First-principles data

When TaVW6 (Cmmm) is calculated with PBEsol (remark: without LO-TO splitting), the highest-frequency Γ mode without LO–TO splitting is 280 cm⁻¹. When ordered Si$_{0.5}$Ge$_{0.5}$ (#187) (-1.5% biaxial strain in the (10-10) plane) is calculated with HSE06 (remark: without LO-TO splitting), the highest-frequency Γ mode without LO–TO splitting is 491 cm⁻¹. When Si0.5Ge0.5 (diamond-type random alloy, Fd-3m) is measured, the highest zone-centre phonon is 490 cm⁻¹ (film, 300 K, Raman scattering). We ran PBEsol on Pd$_{8}$PtCa$_{3}$ (#166) (remark: without LO-TO splitting) and found that its highest-frequency Γ mode without LO–TO splitting is 274 cm⁻¹. We ran r2SCAN on Ga$_{5}$IrU (#123) (remark: without LO-TO splitting) and found that its highest-frequency Γ mode without LO–TO splitting is 245 cm⁻¹. We ran PET-MAD-S 1.6 (machine-learned potential) on Al$_{3}$Ru$_{4}$Nb (#65) (remark: without LO-TO splitting) and found that its highest-frequency Γ mode without LO–TO splitting is 370 cm⁻¹. When SnCe (#221) is calculated with PBEsol (remark: without LO-TO splitting), the highest-frequency Γ mode without LO–TO splitting is 121 cm⁻¹. When La$_{2}$GeBr$_{2}$ (#164) is calculated with rev-vdW-DF2 (remark: without LO-TO splitting), the highest-frequency Γ mode without LO–TO splitting is 179 cm⁻¹. We ran PET-OMAD-S (machine-learned potential) on NiCa$_{4}$O$_{6}$ (#167) (remark: without LO-TO splitting) and found that its highest-frequency Γ mode without LO–TO splitting is 556 cm⁻¹. When Cd$_{4}$Cu$_{2}$La$_{3}$ (#12) is calculated with PBEsol (remark: without LO-TO splitting), the highest-frequency Γ mode without LO–TO splitting is 156 cm⁻¹. When AlFe$_{2}$Ta (#123) (on the lattice of VFe2Al) is calculated with r2SCAN (remark: without LO-TO splitting), the highest-frequency Γ mode without LO–TO splitting is 455 cm⁻¹. We ran MACE-MPA-0 (machine-learned potential) on In3Te2S2 (C2/m) (remark: without LO-TO splitting) and found that its highest-frequency Γ mode without LO–TO splitting is 234 cm⁻¹. We ran PBEsol on CuIrN$_{4}$ (#65) (remark: without LO-TO splitting) and found that its highest-frequency Γ mode without LO–TO splitting is 784 cm⁻¹. When NiHf$_{4}$As (#124) is calculated with PBEsol (remark: without LO-TO splitting), the highest-frequency Γ mode without LO–TO splitting is 258 cm⁻¹. We ran PET-OMat-S (machine-learned potential) on BiInCuCo$_{3}$ (#156) (remark: without LO-TO splitting) and found that its highest-frequency Γ mode without LO–TO splitting is 210 cm⁻¹. We ran PET-MAD-S 1.6 (machine-learned potential) on IrMgRbCl$_{6}$ (#149) (remark: without LO-TO splitting) and found that its highest-frequency Γ mode without LO–TO splitting is 315 cm⁻¹. We ran r2SCAN on ZrPbN$_{2}$ (#166) (remark: without LO-TO splitting) and found that its highest-frequency Γ mode without LO–TO splitting is 557 cm⁻¹. When ZrV3Co4Ge4 (Pm) is calculated with MACE-MPA-0 (machine-learned potential) (remark: without LO-TO splitting), the highest-frequency Γ mode without LO–TO splitting is 292 cm⁻¹. We ran PBEsol on Sc6Co2Ru3 (Immm) (remark: without LO-TO splitting) and found that its highest-frequency Γ mode without LO–TO splitting is 290 cm⁻¹. We ran PBEsol on AuCd₂AlTe₄ (No. 121) (remark: without LO-TO splitting) and found that its highest-frequency Γ mode without LO–TO splitting is 293 cm⁻¹. We ran PET-MAD-S 1.6+D3(BJ) (machine-learned potential) on C$_{28}$H$_{24}$N$_{2}$O$_{4}$S$_{4}$ (#2) (at 0.5 GPa) (remark: without LO-TO splitting) and found that its highest-frequency Γ mode without LO–TO splitting is 3219 cm⁻¹. We ran SevenNet-0 (machine-learned potential) on CoOs$_{3}$V$_{4}$ (#123) (remark: without LO-TO splitting) and found that its highest-frequency Γ mode without LO–TO splitting is 267 cm⁻¹. We ran MACE-MPA-0 (machine-learned potential) on TaSr$_{2}$O$_{4}$ (#139) (remark: without LO-TO splitting) and found that its highest-frequency Γ mode without LO–TO splitting is 571 cm⁻¹. When GaPbNb$_{4}$C$_{2}$ (#187) is calculated with PET-MAD-S 1.6 (machine-learned potential) (remark: without LO-TO splitting), the highest-frequency Γ mode without LO–TO splitting is 576 cm⁻¹. When Bi2Pb2O7 (Fd-3m) is calculated with MACE-MPA-0 (machine-learned potential) (remark: without LO-TO splitting), the highest-frequency Γ mode without LO–TO splitting is 598 cm⁻¹.